Simulation summary

We ran LDA on InGa5P6 [Cm, No. 8] ((001) plane strained biaxially by +1.5%) and found that its computed band gap is 0.88 eV.
When Ru2CoRh [Pmm2, No. 25] is calculated with PBEsol (remark: not the ground state), the density is 11.94 g/cm³, the mean distance to the nearest neighbour is 2.571 Å, the lattice constant a is 2.662 Å, the lattice constant b is 4.166 Å, the lattice constant c is 4.566 Å and the mean distance from the Rh site to its 12 nearest neighbours is 2.618 Å.
When CSi3O8 [Fmm2, No. 42] is calculated with HSE06@PBE, the computed band gap is 7.21 eV.
We ran AM05 on K2PbO3 [Cmcm, No. 63] and found that its computed smallest direct gap is 1.183 eV.
When NiAs-type CrTe is calculated with WC, the net magnetic moment is 1.67 μB/atom. In experiments on it, the saturation moment per atom is 1.2 μB (hexagonal pyrrhotite structure, 0 K).
We ran PBEsol on KLaSn2O6 [I-42m] (-2.25% biaxial strain in the (001) plane, other dimensions held) and found that its mean distance to the nearest neighbour is 2.134 Å, its shortest distance from K to its first shell of neighbours is 2.667 Å and its longest distance from K to its first shell of neighbours is 3.453 Å.
When rutile GeO2 [P42/mnm] is calculated with r2SCAN, the computed band gap is 2.35 eV. In experiments on GeO2 (P42/mnm), the band gap is 4.6 eV (rutile, single crystal, spectroscopic ellipsometry).
When Rb2Ge2Br3I3 [Cm, No. 8] is calculated with LAK, the hole mass (harmonic mean over directions) is 0.042 m_e.
When Ba2HfTaO6 [P4/mmm, No. 123] is calculated with LAK, the density of states within about 0.2 eV of the Fermi level is 0.210 states/eV per atom.
When D0a NbNi3 is calculated with PBE, the longest distance from Nb to its first shell of neighbours is 2.641 Å.
We ran vdW-DF-cx on Ba2SrTi3O9 [Cmmm, No. 65] (under 5 GPa) and found that its volume is 12.1 Å³/atom.
When MgTiO3 [I4/mcm] is calculated with LDA (remark: doubtful: it includes the strain energy of another functional's geometry), the formation energy is -3.01 eV/atom. When MgTiO3 (R-3) is measured, the formation enthalpy is -1570 kJ/mol, or -3.26 eV/atom (298 K, Kubaschewski's thermochemical tables).
When Mn5FeSn2 [Amm2] is calculated with PBE, the longest distance from Fe to its first shell of neighbours is 2.998 Å.
We ran PBE on MnFe2Ni2 [P4/mmm, No. 123] (-0.75% strain applied along the [001] axis) (remark: doubtful) and found that its lattice constant a is 2.509 Å, its lattice constant c is 17.84 Å, its density is 8.398 g/cm³, its mean distance to the nearest neighbour is 2.509 Å, its shortest distance from Ni to its first shell of neighbours is 2.509 Å and its longest distance from Ni to its first shell of neighbours is 2.521 Å.
When Al3Sn [Pm-3n] is calculated with MACE-MPA-0 (machine-learned potential), the volume is 20.0 Å³/atom.
When Sr2FeNbO6 [P4/mmm, No. 123] is calculated with r2SCAN (remark: doubtful), the spin polarisation near the Fermi level is -46.33 %.
When La2ScRuO6 [P4/mmm, No. 123] is calculated with r2SCAN, the density of states within about 0.2 eV of the Fermi level is 0.198 states/eV per atom, the spin polarisation near the Fermi level is -95.13 % and the largest spin moment on one atom is 0.777 μB.
When a sheet of BiNbS2Se2 (ε_biax = +4.5% in plane) is calculated with revPBE, the computed band gap is 1.09 eV.
We ran PBEsol on KCoO2 [Cmme] (-2% biaxial strain in the (110) plane) (remark: doubtful) and found that its hole mass (harmonic mean over directions) is 1.000 m_e.
When a sheet of In6TeS5 (+1.5% uniaxial strain along the shortest lattice vector) is calculated with PBE (remark: doubtful), the ionization energy is 6.26 eV.
When LuInSi2O7 [C2, No. 5] is calculated with r2SCAN, the density is 5.642 g/cm³, the mean distance to the nearest neighbour is 1.725 Å, the lattice constant a is 6.706 Å, the lattice constant b is 8.725 Å, the lattice constant c is 4.712 Å and the β of the conventional cell is 102.1 °.
We ran PBE on Co7Zn5C3 [Pmma] and found that its lattice constant a is 10.11 Å, its lattice constant b is 2.598 Å and its lattice constant c is 11.97 Å.
When WMoO6 [P4mm] is calculated with HSE06, the computed band gap is 1.20 eV.
We ran EAM (force field) on Pt3Ag [Cmmm] (-1% uniaxial strain along [001]) and found that its energy relative to the unstrained cell is 0.987 meV/atom and its uniaxial stress, positive in tension is -2.128 GPa.